compound & symmetry & system & functional & remark & result & measured \\
\hline
Si$_5$C$_3$ & Cm & - & PBE+D3(BJ) & doubtful: it includes the strain energy of another functional's geometry & formation energy from the elements 0.30 eV/atom & - \\
Mo3Ag2 & C2/m & (100) surface, 13.6 Å film & LDA & doubtful: it includes the strain energy of another functional's geometry & surface energy γ 2.70 J/m^2 & - \\
TaZr$_3$C$_4$ & Pm-3m & - & LDA & - & DOS near E$_F$ (about ±0.4 eV) 0.222 states/eV per atom & - \\
GeS (germanium monosulfide) & R3m & (11-20) face, d$_{slab}$ = 11.3 Å & RPBE & - & CBM depth below vacuum 3.85 eV & GeS (Pnma): electron affinity = 4.11 eV (photoemission ionisation energy minus band gap) \\